DFT results

suredaite (PbSnS$_3$)
functional: HSE06@PBE
calculated smallest direct gap: 1.782 eV
experimental value: band gap = 1.05 eV (orthorhombic)

CuPt-ordered In$_2$PAs, +2% biaxial strain in the (0001) plane, other dimensions held
functional: SCAN
calculated VBM–CBM gap: 0.20 eV

tetragonal MnFeNi$_2$ (space group I-4m2), -1.5% uniaxial strain along [100]
functional: PET-OMat-S (machine-learned potential)
remark: not the ground state
cell volume per atom: 10.9 Å3/atom

wolframite-type NiWO$_4$, +1.5% uniaxial strain along [001]
functional: PET-OMat-S (machine-learned potential)
cell volume per atom: 11.3 Å3/atom
experimental value: unstrained NiWO4 (P2/c): volume = 10.65 Å³/atom (diffraction)

corundum-type In2O3 (space group R-3c)
functional: r²SCAN
cell volume per atom: 12.8 Å3/atom
experimental value: volume = 12.61 Å³/atom (diffraction)

Mo2S3Se, sheet
functional: GGA-PBEsol
remark: doubtful
valence band maximum below the vacuum level: 5.57 eV

Ga4PAs2Sb (space group Pm)
functional: PET-OMat-S (machine-learned potential)
formation enthalpy: -0.27 eV per atom

rhombohedral V$_2$O$_3$ (space group R-3m), -0.8% biaxial strain in the (0001) plane
functional: GGA-PBE
density of states N(E) averaged over approximately E$_F$ ± 0.2 eV: 0.428 states/eV per atom

monoclinic Sr$_4$ScNbSe$_8$ (space group C2/m), at 2 GPa
functional: GGA-PBE
cell volume per atom: 28.1 Å3/atom

monoclinic SnSi$_5$C$_6$ (space group Cm), -3% biaxial strain in the (001) plane, other dimensions held
functional: SevenNet-l3i5 (machine-learned potential)
energy difference ΔE with respect to the unstrained lattice: 34.37 meV per atom
average in-plane stress (tensile positive): -17.38 GPa

SnSiSe4 (space group C2), -3% biaxial strain in the (010) plane
functional: GGA-PBEsol
harmonic average of the effective mass of holes over crystal directions: 0.753 m_0
energy difference ΔE with respect to the unstrained lattice: 3.742 meV per atom
average in-plane stress (tensile positive): -0.634 GPa

hexagonal TiWGe (space group P-62m), at 3 GPa
functional: GGA-PBEsol
density of states N(E) averaged over approximately E$_F$ ± 0.2 eV: 0.877 states/eV per atom

SnPtSSe$_3$, nanosheet
functional: r²SCAN
harmonic average of the effective mass of holes over crystal directions: 0.424 m_0

ScAlN2 (space group Pna21)
functional: r²SCAN
remark: doubtful: it includes the strain energy of another functional's geometry
formation enthalpy: -1.77 eV per atom

tetragonal ZrTa$_2$N$_3$ (space group I4/mmm)
functional: MACE-MPA-0 (machine-learned potential)
formation enthalpy: -1.22 eV per atom

orthorhombic BaPbSn$_2$O$_6$ (space group Pmm2), at 16 GPa
functional: TPSS
cell volume per atom: 12.9 Å3/atom

monoclinic GeSi$_2$ (space group C2/m), +3% biaxial strain in the (001) plane
functional: GFN1-xTB (tight binding)
calculated smallest direct gap: 0.665 eV

orthorhombic SrTiO$_3$ (space group Amm2)
functional: PBE0
calculated smallest direct gap: 4.537 eV
experimental value: SrTiO3 (cubic perovskite, Pm-3m): smallest direct gap = 3.77 eV (single crystal, 300 K, spectroscopic ellipsometry)

TiSSe (space group P3m1), on the lattice of ZrSSe
functional: PBE+D3(BJ)
c$_{33}$: 12.13 GPa
c$_{44}$: 9.03 GPa

NaCaLaCl6 (space group P312)
functional: PET-MAD-S 1.6 (machine-learned potential)
compression modulus: 27 GPa

LiCu2 (space group P6/mmm)
functional: MACE-MPA-0 (machine-learned potential)
cell volume per atom: 13.0 Å3/atom

HfSeO, nanosheet, +0.5% biaxial strain in its plane
functional: GGA-PBEsol
minimum optical phonon frequency ω$_{min}$ at the Γ point (imaginary modes negative): 128.9 cm⁻¹

trigonal In$_2$GaP$_3$ (space group P3m1), -1% biaxial strain in the (0001) plane
functional: GFN1-xTB (tight binding)
energy difference ΔE with respect to the unstrained lattice: 2.031 meV per atom
average in-plane stress (tensile positive): -1.325 GPa

NiAs-type NiBi (space group P63/mmc)
functional: SevenNet-l3i5 (machine-learned potential)
cell volume per atom: 19.8 Å3/atom